formula	space group	system	method	calculated lowest direct band-gap energy E_dir [eV]	experiment
SnBiSbTe₄	-	nanosheet, -1.5% biaxial strain in its plane	PBE0@PBE	1.597	-
B1 PbSe	-	-	HSE06	0.715	smallest direct gap = 0.29 eV (rocksalt, 300 K)
B1 CaTe	-	-1% uniaxial strain along [001]	GW (G0W0@PBE)	3.905	-
monoclinic Ga₂AlN₃	#9	-3% biaxial strain in the (001) plane, other dimensions held	vdW-DF-cx	2.725	Ga2AlN3 (alloy, P63mc): band gap = 4.09 eV (film, photoluminescence peak)
rhombohedral Ag₂TaNbO₆	#146	on the lattice of Na2TaNbO6	HSE06@PBE	3.742	-
trigonal MgZn₃O₄	#156	-2.25% biaxial strain in the (10-10) plane	vdW-DF-C09	1.160	Mg0.25Zn0.75O (alloy, wurtzite, P63mc): band gap = 3.8 eV (film, 300 K, optical absorption)
monoclinic SnGe₃Se₃Te	#6	+5.4% shear strain between [100] and [010]	PBE	0.431	-
tetragonal SnPbTi₂O₆	#99	-	SCAN	2.447	-